compound; space group; case; method; result; experiment
tetragonal ordered Ge₀.₂₅Si₀.₇₅; #115; -; PET-OMAD-S (machine-learned potential); lowest optical phonon at the zone centre (negative if imaginary) 114.4 cm⁻¹; -
rock-salt PbTe; Fm-3m; -; GGA-PBE; "shear modulus (Hill average) 24.29 GPa; Young's modulus (Hill average) 60.03 GPa; elastic constant C11 104.3 GPa; elastic constant C12 4.68 GPa; elastic constant C44 14.34 GPa"; shear modulus = 22 GPa (cubic, 293 K, polycrystal average from single-crystal data), Young's modulus = 56.9 GPa, C11 = 107.95 GPa (single crystal, 303.2 K), C12 = 7.64 GPa (single crystal, 303.2 K), C44 = 13.44 GPa (303.2 K, measured by Houston et al.)
cubic Fe₃Ge; #221; uniaxial strain ε = -1.5% along [110]; GGA-PBE; net moment 1.6 μB/atom; unstrained Fe3Ge (cubic, Pm-3m): saturation moment per atom = 1.65 μB
SnSe; -; sheet, on the lattice of GeSe; PET-OMat-S (machine-learned potential); lowest optical phonon at the zone centre (negative if imaginary) 24.88 cm⁻¹; -